* ordered BaZr0.5Hf0.5O3 (P4/mmm): HSE06@PBE calculated smallest direct gap 5.389 eV
* zinc-blende BeS (F-43m): PBE0@PBE calculated smallest direct gap 7.515 eV
* γ-magnesium dihydride: GW (G₀W₀@PBEsol) calculated smallest direct gap 5.613 eV
* ordered CdS0.5Se0.5 (P3m1), -0.75% uniaxial strain along [0001]: MS2 calculated smallest direct gap 1.030 eV
* Sn2GeS6, two-dimensional crystal: DFT-HSE06 calculated smallest direct gap 2.370 eV
* MgSiO3 (Imm2), started as Imm2: MS2 calculated smallest direct gap 5.135 eV; vs measured: MgSiO3 (enstatite, Pbca): band gap 8.8 eV (300 K, normal-incidence specular reflectance)
* Mg4Se3Te (Cm): mBJ calculated smallest direct gap 3.212 eV
* CoVSi (F-43m): DFT-r2SCAN calculated smallest direct gap 1.381 eV
* B1 lead monotelluride: GW (G₀W₀@PBE) calculated smallest direct gap 1.058 eV; vs measured: smallest direct gap 0.32 eV (rocksalt, 300 K, direct)
* Li3Bi (P63/mmc): PBE0 calculated smallest direct gap 2.085 eV
* ordered Ge0.25Si0.75O2 (C2), -0.5% biaxial strain in the (001) plane: HSE06@PBE calculated smallest direct gap 6.592 eV
* Al3ScO6 (Cm): TPSS calculated smallest direct gap 4.500 eV
* La2ScYO6 (P-3m1): PBEsol0 calculated smallest direct gap 4.060 eV
* InLiBr2I2 (P2/m): PBE+D3(BJ) calculated smallest direct gap 1.675 eV
* SnSi2CO8 (P-4m2): SCAN calculated smallest direct gap 3.777 eV
* ordered Si0.5Ge0.375Sn0.125 (Pm), -0.75% biaxial strain in the (100) plane: HSEsol calculated smallest direct gap 0.454 eV
* GeSi2 (Cm), +1% uniaxial strain along [100]: HSE06@PBE calculated smallest direct gap 0.987 eV
* ordered MnZr0.5Ti0.5O3 (R3): PBE0 calculated smallest direct gap 3.409 eV, largest atomic spin magnetic moment 4.449 Bohr magnetons
* Ge2OF2 (C2/m), -1.5% biaxial strain in the (001) plane: DFT (LDA) calculated smallest direct gap 3.217 eV
* HfLi8O6 (R-3): DFT (LDA) calculated smallest direct gap 5.636 eV
* GaAl7P8 (Pm), -2% uniaxial strain along [010]: DFT-r2SCAN calculated smallest direct gap 2.314 eV
* ordered Ba0.5Sr0.5Hf0.5Zr0.5O3 (Pmmm), on the lattice of BaCaHfZrO6: HSE06@PBE calculated smallest direct gap 5.358 eV
* AlIn2Sb3 (P3m1): B3LYP calculated smallest direct gap 1.295 eV
* ordered WS0.25Se1.75 (Pm), +2.4% shear strain between [010] and [001]: HSE06@PBE calculated smallest direct gap 1.547 eV
* rutile germanium(IV) oxide, -2.4% uniaxial strain along [001]: rSCAN calculated smallest direct gap 2.739 eV; vs measured: unstrained GeO2 (rutile, P42/mnm): band gap 4.68 eV (10 K, optical absorption)
* HfPtS4 (P2/m), -1.2% biaxial strain in the (100) plane: GW (G₀W₀@LDA) (remark: doubtful: the step to a band edge, which was taken from another method's bands, may not hold here) calculated smallest direct gap 1.567 eV
* AlZnScO4 (R3m), -3.6% biaxial strain in the (0001) plane, other dimensions held: DFT-HSE06 calculated smallest direct gap 5.377 eV
* AlH3 (R-3c): DFT (LDA) calculated smallest direct gap 2.335 eV; vs measured: optical gap 3.72 eV (powder, UV-vis diffuse reflectance absorption edge)
* GeBiSb3S7 (P3m1): PBE0@PBE calculated smallest direct gap 1.402 eV
* Li6Cl5I (Cmmm): HSE06@PBE calculated smallest direct gap 6.710 eV
* InSc6YN8 (C2/m): HSEsol calculated smallest direct gap 1.377 eV
* BeLiSb (P63mc): GW (G₀W₀@PBE) calculated smallest direct gap 1.666 eV